According to HSE06, AgAlGeS2Se2 [C2] has a mean atomic volume of 24 A^3/atom. At the r²SCAN level, Si2Sr [Pnma] shows a mean atomic volume of 26 A^3/atom. As measured, Si2Sr (P4332) has a volume of 23.04 Å³/atom (diffraction). According to MS-B86bl, AsI6Li2Tl [R-3] (+2% axial strain in the [0001] direction) has a mean atomic volume of 41 A^3/atom. According to r²SCAN, Al3As2P [P3m1] (at a pressure of 6 GPa) has a mean atomic volume of 21 A^3/atom. At the r²SCAN+SOC level, In3Pd2 [P-3m1] (+2.4% axial strain in the [0001] direction) shows a mean atomic volume of 20 A^3/atom. At the SevenNet-0 (machine-learned potential) level, TaNbC [P31m] shows a mean atomic volume of 14 A^3/atom. At the SevenNet-l3i5 (machine-learned potential) level, CSi3 [P3m1] (remark: doubtful: it relaxed to a cell whose proportions differ from the given one's by over 8%) shows a mean atomic volume of 14 A^3/atom. According to MACE-MPA-0 (machine-learned potential), fluorite-type PtSn2 has a mean atomic volume of 24 A^3/atom. In experiments on it, the volume is 22.25 Å³/atom (diffraction). According to r²SCAN, CuIn [P63/mmc] (-1.5% axial strain in the [1-100] direction) has a mean atomic volume of 19 A^3/atom. According to r²SCAN, Au2Cu2Sn [I4mm] has a mean atomic volume of 16 A^3/atom. At the PET-OMAD-S (machine-learned potential) level, YRuIr [Imma] (-1.5% biaxial strain in the (001) plane) shows a mean atomic volume of 17 A^3/atom. At the GAM level, CsOsF6 [R-3] (+3% uniaxial strain along [1-100]) shows a mean atomic volume of 20 A^3/atom. At the vdW-DF3-opt2 level, La2LiCuSi2 [P-6m2] shows a mean atomic volume of 22 A^3/atom. At the PET-OMat-S (machine-learned potential) level, Mg2S2Se3Zn3 [R3m] shows a mean atomic volume of 23 A^3/atom. At the GGA-PBEsol level, Cd3Hg2SeTe4 [R3m] shows a mean atomic volume of 33 A^3/atom. At the LDA level, PbPt2Sn [P-6m2] shows a mean atomic volume of 21 A^3/atom.